{"compound": "potassium thiotellurite", "space_group": "Cc", "system": "at the lattice parameters of Ag2TeS3", "method": "HISS", "theoretical smallest direct gap [eV]": 2.456}
{"compound": "InGaAl2Sb3As", "space_group": "Cm", "method": "hybrid DFT (HSE06)", "theoretical smallest direct gap [eV]": 1.222}
{"compound": "barium silver gold antimonide Ba2AgAuSb2", "space_group": "Pc", "method": "HISS", "theoretical smallest direct gap [eV]": 0.669}
{"compound": "Lu2C3N6", "space_group": "C2/m", "method": "SCAN", "theoretical smallest direct gap [eV]": 3.038}
{"compound": "aluminum tin selenide Al2SnSe", "space_group": "I-42d", "system": "+3% equibiaxial strain in (110), other strain components zero", "method": "vdW-DF2", "remark": "doubtful: the gap is so narrow that the bands may be crossed or inverted", "theoretical smallest direct gap [eV]": 0.062}
{"compound": "AcScWO6", "space_group": "P312", "method": "r²SCAN+D3(BJ)", "theoretical smallest direct gap [eV]": 3.773}
{"compound": "Mg4ZnS5", "space_group": "I-4m2", "system": "on the lattice of Mg4ZnSe5", "method": "hybrid DFT (HSE06)", "theoretical smallest direct gap [eV]": 3.473}
{"compound": "CuIn3P2Se2", "space_group": "P-4m2", "method": "HSEsol", "theoretical smallest direct gap [eV]": 0.784}
{"compound": "Au2HgSiS2Se2", "space_group": "Fmm2", "method": "hybrid DFT (HSE06)", "theoretical smallest direct gap [eV]": 0.477, "hole mass (harmonic mean over directions) [m_e]": 0.180}
{"compound": "scandium cadmium aluminum oxide ScCd3AlO6", "space_group": "R3m", "method": "hybrid DFT (HSE06)", "theoretical smallest direct gap [eV]": 2.182, "hole mass (harmonic mean over directions) [m_e]": 3.343}
{"compound": "Cd2Al2Se3Te2", "space_group": "P-3m1", "method": "HSE06+D3", "theoretical smallest direct gap [eV]": 1.883}
{"compound": "alpha-tin(II) selenide", "system": "+0.8% axial strain in the [100] direction", "method": "SCAN", "theoretical smallest direct gap [eV]": 1.143, "observed": "unstrained SnSe (orthorhombic (GeS-type, Pnma)): smallest direct gap = 1.07 eV (single crystal, 20 K, photoreflectance)"}
{"compound": "indium gallium aluminum antimonide In2GaAl3Sb6", "space_group": "C222", "method": "evGW@r²SCAN", "theoretical smallest direct gap [eV]": 1.425}
{"compound": "In3AlO6", "space_group": "P-6m2", "method": "rSCAN", "theoretical smallest direct gap [eV]": 2.222}
{"compound": "CsAg2YCl6", "space_group": "R-3", "method": "DFT-PBEsol", "theoretical smallest direct gap [eV]": 3.162}
{"compound": "zinc-blende ZnO", "system": "-0.8% axial strain in the [110] direction", "method": "DD-RSH-CAM", "theoretical smallest direct gap [eV]": 3.750, "observed": "unstrained ZnO (zinc blende, F-43m): band gap = 3.27 eV"}